First-principles data

With r2SCAN, we obtain for N substituting for O in Ag₅Pb₂O₆ (P3̄1m, #162) (5.56% N) a lattice constant a of 5.943 Å, a lattice constant c of 6.449 Å, a mean distance from the doped site to its 4 nearest neighbours of 2.169 Å and a change in volume per atom of -0.604 %.

With optB88-vdW, we obtain for the (100) surface of CoPdGe (P4/nmm) (5.4 Å film) a density of states within about 0.2 eV of the Fermi level of 1.041 states/eV per atom, a spin polarisation near the Fermi level of -57.77 % and a largest spin moment on one atom of 0.926 μB.

With r²SCAN+rVV10, we obtain for WMoTe₄ (Cm, #8) a calculated smallest direct gap of 1.136 eV.

Calculations on TiSi2-type TiGe₂ with optB88-vdW (remark: doubtful: it includes the strain energy of another functional's geometry) yield a formation energy of -0.29 eV/atom.

Calculations on the neutral O vacancy in zinc-blende CdO (32-atom cell, O-rich) with LDA (remark: doubtful: it includes the strain energy of another functional's geometry) yield a formation energy of 3.56 eV.

With PBE+D3(BJ), we obtain for SbGaSe2Te (R3m) a density of states within about 0.2 eV of the Fermi level of 0.157 states/eV per atom.

Calculations on CoCuSi₂ (Pmn2₁, #31) with MACE-MPA-0 (machine-learned potential) yield a lowest optical phonon at the zone centre (negative if imaginary) of 103.3 cm⁻¹.

Calculations on the neutral Al vacancy (next to 4 As) in Al₄PAs₃ (Pmm2, #25) (under -2.4% of biaxial strain in the (001) plane, 32-atom cell) with PBE (remark: doubtful) yield a net spin moment of the cell of 0.385 μB and a largest spin moment on one atom of 0.077 μB.

Calculations on Pt substituting for Co in CsCl-type CoSi (6.25% Pt) with PBEsol yield a lattice constant a of 2.776 Å, a mean distance from the doped site to its 8 nearest neighbours of 2.505 Å and a change in volume per atom of 2.569 %.

With HSE06, we obtain for the neutral In vacancy in a sheet of InGaS₂ (36-atom cell) (remark: doubtful) an electron affinity of 6.11 eV.

With TPSS, we obtain for S substituting for Cl in CsMgCl3 (P63/mmc) (1 in 18) a net spin moment of the cell of 1 μB and a largest spin moment on one atom of 0.501 μB.

With PBEsol, we obtain for the (010) surface of Au2O3 (Fdd2) (9.6 Å film) an electron affinity of 6.34 eV.

Calculations on Ba₃CaZr₄O₁₂ (P4̄2m, #111) with r2SCAN yield a density of 5.786 g/cm³, a mean distance to the nearest neighbour of 2.222 Å, a lattice constant a of 5.867 Å, a lattice constant c of 8.413 Å, a mean distance from Ba to its 12 nearest neighbours of 2.969 Å and a mean distance from Ca to its 12 nearest neighbours of 2.912 Å.

Calculations on the neutral In vacancy in In₂AsP (P4̄m2, #115) (32-atom cell) with revPBE (remark: doubtful: the moment doesn't fit the electron count, so bands are partly filled on this k-mesh) yield a net spin moment of the cell of 0.854 μB and a largest spin moment on one atom of 0.140 μB.

Calculations on the neutral Bi vacancy in BiSbO₄ (Cmmm, #65) (24-atom cell, from the pure elements) with MACE-MPA-0 (machine-learned potential) yield a formation energy of 5.43 eV.

Calculations on the Ni(110) surface (18.4 Å film) with RPBE yield a work function of 3.81 eV. Measurements on it find a work function of 5.04 eV (fcc, single crystal, (110) face, photoemission).

Calculations on the Ca₃BN₃(110) surface (P4/mmm, #123) (5.1 Å film) with PBE yield a surface energy of 0.58 J/m2.

With PBE, we obtain for the HfNi₂Si₂(100) surface (I4/mmm, #139) (7.4 Å film) a work function of 4.44 eV.

Calculations on the FePd(112̄0) surface (R3̄m, #166) (6.7 Å film) with SevenNet-l3i5 (machine-learned potential) yield a surface energy of 1.56 J/m2.

Calculations on a (111) film of Au (about 12 Å thick, with Pt for the outermost Au) with WC yield a calculated band gap of 0.00 eV.

With PBE, we obtain for the (100) surface of PtNiGeSi (Pmn21) (7.0 Å film) a work function of 4.63 eV.

Calculations on the WC-type NbN(112̄0) surface (8.8 Å film) with PBEsol yield a surface energy of 3.22 J/m2.

Calculations on orthorhombic CaF₂ with r2SCAN yield a formation energy of -4.21 eV/atom. In experiments on CaF2 (Fm-3m), the formation enthalpy is -1219.6 kJ/mol.

With optB86b-vdW, we obtain for the (100) surface of YVO4 (I41/amd) (3.6 Å film) an electron affinity of 3.85 eV.

With rVV10, we obtain for a 2D form of TiVTe₄ (P2/m, #10) (1 layer) a net magnetic moment of 0.24 μB/atom.

With SevenNet-l3i5 (machine-learned potential), we obtain for the cubic Ag₂O(111) surface (10.9 Å film) a surface energy of 0.43 J/m2.

With SCAN, we obtain for the (001) surface plane of zincospiroffite (Zn₂Te₃O₈) (11.5 Å film) a calculated band gap of 3.64 eV. In the lab, bulk Zn2Te3O8 (C2/c) shows a band gap of 3.75 eV (single crystal, optical absorption).

Calculations on InAlO3 (R32) with MACE-MPA-0 (machine-learned potential) yield an elastic constant C44 of 79.93 GPa, a highest zone-centre vibration of the computed cell of 654.6 cm⁻¹, a Poisson's ratio (Hill average) of 0.299, a longitudinal speed of sound in a polycrystal of 7.199 km/s, a transverse speed of sound in a polycrystal of 3.855 km/s and an elastic Debye temperature of 579.1 K.

With PBEsol, we obtain for the neutral N vacancy (site 1 of 3) in Ga₂NP (P3m1, #156) (36-atom cell) a mean outward shift of the defect site's first shell of neighbours of 0.044 Å and a largest shift of a host atom of 0.306 Å.

With RPBE+D3, we obtain for the neutral Sb vacancy (site 2 of 3) in BiSb₃S₂Te₄ (Cm, #8) (30-atom cell) a calculated gap between filled and empty levels of 0.000 eV.

Calculations on the SrZn₂Sb₂(112̄0) surface (P3̄m1, #164) (6.7 Å film) with r2SCAN yield an electron affinity of 3.21 eV.

With PBE, we obtain for the InGaAsSb(112̄0) surface (R3m, #160) (4.3 Å film) an electron affinity of 3.46 eV.